How well do first-principles methods describe K2NiZr2F12·6H2O (P21/c)?

### Volume
| source | value | notes |
|---|---|---|
| experiment | 11.11 Å³/atom | 296 K, diffraction |
| r2SCAN+U | 10.98 Å³/atom | calculated |